Crystal, Space group, System, Method, Result, lab value
Zr3As, #86, -, r²SCAN+rVV10, calculated VBM–CBM gap 0.0 eV, -
MnGe2Se4, #40, -, DFT (r2SCAN), "largest local moment 4.27 μB; saturation magnetic polarisation Js 0.00 T; lowest energy among non-FM spin configurations, referenced to FM -27 meV per magnetic atom", -
Sc4TiN4, #87, (310) face, DFT (r2SCAN), surface formation energy 1.5 J m⁻², -
cubic perovskite strontium titanium trioxide, -, -, r²SCAN+U, mean atomic volume 12 Å^3/atom, volume 11.91 Å³/atom (diffraction)
Sr8MnHf7N16, #12, -, r²SCANh, mean atomic volume 14 Å^3/atom, -
A15 Ta3Sn, -, (111) face, r²SCAN+rVV10, E_vac − EF 4.2 eV, -
Ti6C2O, P42/mnm, -, DFT (r2SCAN), mean atomic volume 13 Å^3/atom, -
In3Ga5O12, #8, -, DFT (r2SCAN), heat of formation -2.0 eV/atom, -